First-principles data

At the rVV10 level, ScSn2SbTe5 [P3m1] shows a bulk modulus of 39 GPa.

According to MEAM (force field), palladium(111) (11.2 Å film) has a surface energy of 1.43 J/m2. Experiment gives Pd (fcc, Fm-3m) a mean surface energy of 2.1 J/m².

According to HSE06@PBE, the (010) surface of beta-Ga2Se3 [Cc] (11.7 Å film) has an electron affinity of 3.78 eV.

According to WC, TaW(010) [Cmmm] (4.6 Å film) has a work function of 4.76 eV.

At the DFT-r2SCAN level, P substituting for Sb (next to 1 Cd and 3 Sn) in CdSnSb$_{2}$ [R3m] (1 in 14) shows a density of states within about 0.4 eV of the Fermi level of 0.224 states/eV per atom.

According to MEAM (force field), niobium carbide [P6$_{3}$/mmc] has a volume of 11.9 Å³/atom. Experimentally, NbC (Fm-3m) has a volume of 11.16 Å³/atom (diffraction).

At the DFT-PBE level, GaAlN$_{2}$(11$\bar{2}$0) [R3m] (7.8 Å film) shows an ionization energy of 5.64 eV.

At the DFT-PBE level, Cu$_{2}$Al$_{3}$(0001) [P$\bar{3}$m1] (20.2 Å film) shows a work function of 4.34 eV.

At the PW91 level, a neutral Zn vacancy in zinc-blende ZnS [F-43m] (32-atom cell) (remark: doubtful: the moment doesn't fit the electron count, so bands are partly filled on this k-mesh) shows a net spin moment of the cell of 0.889 μB and a largest spin moment on one atom of 0.151 μB.

According to DFT-PBEsol, a neutral missing In atom (site 1 of 3) in In$_{3}$GaAs$_{2}$Sb$_{2}$ [Pm] (32-atom cell, from the pure elements) has a formation energy of 1.51 eV.

At the TPSS level, TaVTe$_{8}$ [P422] shows a net magnetic moment of 0.07 μB/atom.

According to DFT (LDA), CuAu-type LiBi has a density of states within about 0.2 eV of the Fermi level of 0.328 states/eV per atom and a mean Fermi velocity of 13.09 10⁵ m/s.